DFT results

Calculations on monoclinic Ca2RhAlO6 (space group C2/m) with vdW-DF2 yield a magnetic moment of 0.11 μB per atom.
With DFT (r2SCAN), we obtain for tetragonal Cu5Zn4In (space group P4/mmm) ([110] axis strained uniaxially by +1.6%) a mean transverse strain of -0.542 %.
Calculations on 3R-molybdenum(IV) sulfide (+3% [1-100]/[0001] shear strain) with DFT (LDA) (remark: doubtful) yield an electron effective mass of 0.58 electron masses. In the lab, MoS2 (P63/mmc) shows an electron mass of 0.85 m_e (approximate, electron-doped surface layer, density of order 1e13 cm-2, ARPES).
With mBJ, we obtain for ScB4Sb5 (space group I-4) a hole mass (harmonic mean over directions) of 0.482 m_e.
With TPSS, we obtain for SrAg6As2 (space group P4/mmm) (at 6 GPa) a density of states within about 0.2 eV of the Fermi level of 0.343 states/eV per atom.
Calculations on tetragonal ScPt5Sb (space group P4/mmm) with optB88-vdW yield a density of states within about 0.2 eV of the Fermi level of 0.179 states/eV per atom.
With DFT-PBEsol, we obtain for tetragonal Y2Ir4InGe3 (space group P-4m2) a formation energy of -0.67 eV per atom.
Calculations on rhombohedral lithium scandium oxide (space group R-3m) with r2SCAN+D3(BJ) (remark: without LO-TO splitting) yield a highest zone-center phonon of 832 cm⁻¹.
Calculations on triclinic Be2ZnCd2SSe4 (space group P1) (ordered, space group Cm, 42% unlike pairs) with hybrid DFT (HSE06) yield a volume of 21.9 Å³ per atom.
Calculations on tetragonal CoPt4Ge3 (space group I4/mmm) (in the unit cell of CoPt4Cu3) with SOGGA yield a density of states within about 0.4 eV of the Fermi level of 0.735 states/eV per atom and a largest spin moment on one atom of 0.862 μB.
Calculations on tetragonal Sr2Zr2N5 (space group P4/mmm) with DFT-PBEsol yield a bulk modulus of 117 GPa.
With DFT (LDA), we obtain for hexagonal BaAu3Cu2 (space group P6/mmm) a formation energy of -0.34 eV per atom.
With PBEsol+D3(BJ), we obtain for C5H10CdN4O4S2 (space group P212121) (at 4 GPa) (remark: doubtful) a hole mass (harmonic mean over directions) of 2.931 m_e.
With SevenNet-l3i5 (machine-learned potential), we obtain for NbMn8Co3 (space group P3m1) a volume of 11.7 Å³ per atom.
With DFT-PBEsol, we obtain for Rb3SbF6 (space group R3) (+1% biaxial strain in the (0001) plane) (remark: doubtful) a hole mass (harmonic mean over directions) of 5.741 m_e.
With DFT (LDA), we obtain for Ir2AlIn (space group P-3m1) a density of states within about 0.4 eV of the Fermi level of 0.411 states/eV per atom.
With PET-OMAD-S (machine-learned potential), we obtain for tetragonal Ba2Na3Se2Te2 (space group I4/mmm) a volume of 31.4 Å³ per atom.
Calculations on monoclinic zirconium triselenide (space group P2_1/m) ([001] axis strained uniaxially by +1.6%) with r2SCAN+D3(BJ) yield an energy relative to the unstrained cell of 0.677 meV/atom and a uniaxial stress, positive in tension of 0.607 GPa.
Calculations on Hf2Te (space group C2/m) (+2% biaxial strain in the (001) plane) with DFT-PBEsol yield a density of states within about 0.4 eV of the Fermi level of 0.743 states/eV per atom, an energy relative to the unstrained cell of 8.676 meV/atom and a mean in-plane stress, positive in tension of 3.021 GPa.
With TM, we obtain for hexagonal IrGa (space group P6_3/mmc) a calculated band gap of 0.00 eV.
Calculations on trigonal Rb3ErV2O8 (space group P-3m1) with mBEEF (remark: not the ground state; doubtful: it includes the strain energy of another functional's geometry) yield a formation energy of -2.82 eV per atom.
Calculations on monoclinic KTlO (space group C2/m) ([100] axis strained uniaxially by +0.8%) with PET-OMat-S (machine-learned potential) yield a volume of 25.1 Å³ per atom. In experiments on unstrained KTlO (C2/m), the volume is 23.41 Å³/atom (diffraction).
Calculations on Au4CuBi4 (space group I-42m) (at 6 GPa) with vdW-DF3-opt1 yield a volume of 22.4 Å³ per atom.
Calculations on Hf3ZrS8 (space group P2/m) with PET-OMat-S+D3(BJ) (machine-learned potential) yield a volume of 22.1 Å³ per atom.